PBEsol predicts that the manganese oxide Mn₆O (P3̄1m) (+1% strain applied along the [0001] axis) has an a-axis lattice constant of 4.480 Å, a c lattice constant of 3.962 Å, a mass density of 8.332 g/cm³, a ⟨dNN⟩ of 1.920 Å, a shortest O nearest-neighbour distance of 1.920 Å and a longest O–neighbour distance in the first coordination sphere of 1.920 Å. r2SCAN gives β-Y2Si2O7 (C2/m) an a-axis lattice constant of 6.883 Å, a lattice parameter b of 8.994 Å, a c lattice constant of 4.736 Å, a mass density of 4.004 g/cm³, a ⟨dNN⟩ of 1.741 Å and a β angle of the conventional unit cell of 101.8 deg. In the lab, it shows a = 6.873, b = 8.97, c = 4.718 Å (298 K, on the paper's own axes) and a density of 4.05 g/cm³ (keiviite, monoclinic, thortveitite group). PBE predicts that the titanium molybdenum nitride TiMoN₂ (P3m1) has an a-axis lattice constant of 2.876 Å, a c lattice constant of 11.12 Å, a mass density of 7.167 g/cm³ and a ⟨dNN⟩ of 2.146 Å. PBE+D3(BJ) gives Pt₃S₂Se₄ (C2/m) an a-axis lattice constant of 6.417 Å, a lattice parameter b of 11.12 Å, a c lattice constant of 4.812 Å, a mass density of 9.340 g/cm³, a ⟨dNN⟩ of 2.458 Å and a β angle of the conventional unit cell of 90.36 deg.